DFT results

## cubic Ge₂TiSnO₆ in Fm3̄m
mBJ results
conduction-band effective mass: 0.36 m₀

## triclinic Zr₄ZnCdC in P1̄
HSE06 hybrid DFT results
formation energy: -0.43 eV per atom

## A15 V₃Pt, (001) biaxial strain, ε = +2%
MEAM (force field) results
strain energy: 10.34 meV/atom
mean biaxial stress (tension positive): 5.727 GPa

## TiFeSi2 in Fm-3m
GGA-PBEsol results
electronic DOS in a window of about ±0.2 eV centered on the Fermi energy: 0.974 states/eV per atom
average electron speed at the Fermi level: 2.523 10⁵ m/s
spin polarization near EF: 56.24 %
highest spin moment of any atom: 0.928 Bohr magnetons

## trigonal RbMgBiCl₆ in P312
SCAN results
theoretical energy band gap: 4.25 eV

## tetragonal NbNi in P4/mmm, in the NbPd lattice
GGA-PBEsol results
electronic DOS in a window of about ±0.2 eV centered on the Fermi energy: 0.997 states/eV per atom
average electron speed at the Fermi level: 3.880 10⁵ m/s
highest spin moment of any atom: 0.000 Bohr magnetons

## orthorhombic Mg₅Ag₆Ga in Immm
HSE06 hybrid DFT results
electronic DOS in a window of about ±0.4 eV centered on the Fermi energy: 0.238 states/eV per atom

## hexagonal magnesium diboride
vdW-DF3-opt2 results
Debye temperature from elastic wave velocities: 1052 K
expt.: Debye temperature 750 K (AlB2 type, calorimetric, specific heat)

## tetragonal VNbTaO₆ in P4₂nm, ferromagnetic (001) planes stacked antiferromagnetically
HSE06 hybrid DFT results
total magnetic moment per atom: 0.00 μB per atom

## Ca4SiGeO8 in Cmmm
mBEEF results
V/N: 11.3 A^3/atom

## cubic Ba₂FePbO₆ in Fm3̄m
r2SCAN meta-GGA results
remark: not the ground state
electronic DOS in a window of about ±0.2 eV centered on the Fermi energy: 0.126 states/eV per atom
spin polarization near EF: 68.14 %
highest spin moment of any atom: 3.272 Bohr magnetons

## β-W-type Nb₃In, (001) biaxial strain, ε = +2%
r2SCAN meta-GGA results
ρ_calc: 8.563 g/cm3
mean nearest-neighbor separation: 2.699 Å
shortest In–X distance (X in the first shell): 2.956 Å
longest In bond length in the first coordination shell: 3.007 Å
strain component in the direction normal to (001): -1.861 %

## orthorhombic KU₂Te₆ in Immm, ε_[001] = +0.75%, uniaxial
SevenNet-l3i5 (machine-learned potential) results
strain energy: 0.138 meV/atom
uniaxial tensile stress (negative in compression): 0.164 GPa

## tetragonal Ni₅GaP in P4/mmm, (100) biaxial strain, ε = -1%
DFT-LDA results
theoretical energy band gap: 0.00 eV

## tetragonal Rh₅TlAl₄ in P4/mmm
r²SCAN+SOC results
V/N: 14.1 A^3/atom

## tetragonal NbAs (niobium monoarsenide) in I4₁md, ε_[110] = -1.5%, uniaxial
r2SCAN meta-GGA results
V/N: 17.5 A^3/atom
expt.: unstrained NbAs (I41md): volume 17.39 Å³/atom (diffraction)

## Sn4S2Se5Te in P3m1
r²SCAN+D3(BJ) results
optical reflectivity at a wavelength of 589 nm: 32.28 %
589 nm refractive index: 3.443
k at 589 nm: 0.771
193 nm refractive index: 1.776
k at 193 nm: 2.530

## Li2CaAg2Bi2 in R-3m
PET-OMAD-S (machine-learned potential) results
formation energy: -0.45 eV per atom

## Ti₂AlC MAX phase in P6₃/mmc, ε_[0001] = +2%, uniaxial
r2SCAN meta-GGA results
V/N: 14.1 A^3/atom

## rhombohedral Zr₄Cr₃C₂N₅ in R3m
DFT-LDA results
remark: doubtful: it includes the strain energy of another functional's geometry
formation energy: -1.31 eV per atom

## orthorhombic Ni₃AgCuGa₃ in Pmm2
GGA-PBEsol results
electronic DOS in a window of about ±0.2 eV centered on the Fermi energy: 0.484 states/eV per atom

## cubic V₆SnPb in Pm3̄
HISS results
theoretical energy band gap: 0.00 eV

## rhombohedral Cd₇Se₃Te₄ in R3m
GGA-PBEsol results
formation energy: -0.44 eV per atom

## Sc2NiGa in P4/mmm
DFT-LDA results
theoretical energy band gap: 0.00 eV